When orthorhombic NaTaO3 (#62) is calculated with a Pourbaix diagram (r2SCAN, with tabulated energies of ions and oxides), the largest share of its atoms other than O and H that dissolve or leave as gas at pH 1 from −0.7 to 0.7 V is 50 %, the volume of the solids with oxygen that it turns into where it is least stable at pH 1 from −0.7 to 0.7 V, over its own is 0.0 and the largest driving force to decompose in water at pH 1 from −0.7 to 0.7 V is 0.19 eV per atom. We ran a Pourbaix diagram (r2SCAN+rVV10, with tabulated energies of ions and oxides) on GaSe (P-6m2) and found that its largest share of its atoms other than O and H that dissolve or leave as gas at pH 1 from −0.7 to 0.7 V is 100 %, its volume of the solids with oxygen that it turns into where it is least stable at pH 1 from −0.7 to 0.7 V, over its own is 0.0 and its largest driving force to decompose in water at pH 1 from −0.7 to 0.7 V is 1.36 eV per atom.